Calculations on Ni11O10 (P-3m1) with r²SCAN yield a cell volume per atom of 9 A^3/atom. Calculations on Cu6MnO32PbW8 (P1) with r2SCAN+U yield a cell volume per atom of 11 A^3/atom. Calculations on AlCl4In (Pnma) with HSEsol yield a cell volume per atom of 29 A^3/atom. As measured, it has a volume of 29.78 Å³/atom (298 K, diffraction). Calculations on Cu6O8Pt (Immm) with r²SCAN yield a cell volume per atom of 12 A^3/atom. With r2SCAN+rVV10, we obtain for PdSe8Si4 (P-4) a cell volume per atom of 24 A^3/atom. Calculations on Cs8PbSn3Te12 (C2) with HSE06+D3 yield a cell volume per atom of 40 A^3/atom. With r²SCAN, we obtain for BeF4Mg (Ia-3d) a cell volume per atom of 10 A^3/atom. Calculations on F16Ge3MoO2Te3 (P1) with r2SCAN+rVV10 yield a cell volume per atom of 15 A^3/atom. Calculations on BaIn7Sc6Te14 (R-3) with r2SCAN+rVV10 yield a cell volume per atom of 31 A^3/atom. With r²SCAN, we obtain for TiV4Ag (P4/nmm) a cell volume per atom of 15 A^3/atom. With r²SCAN, we obtain for Co3PdPt2 (P6_3/mcm) a cell volume per atom of 13 A^3/atom. With HSE, we obtain for AgB3O5 (Pna2_1) a cell volume per atom of 10 A^3/atom. Calculations on CaC4 (Cmcm) with r²SCAN yield a cell volume per atom of 12 A^3/atom. Calculations on Ni2TiO4 (Fd-3m) with r2SCAN+U yield a cell volume per atom of 10 A^3/atom. Calculations on Cs2K7Sb3 (P-3m1) with optB86b-vdW yield a cell volume per atom of 38 A^3/atom. Calculations on Be (P6_3/mmc) with r2SCAN+rVV10 yield a cell volume per atom of 8 A^3/atom.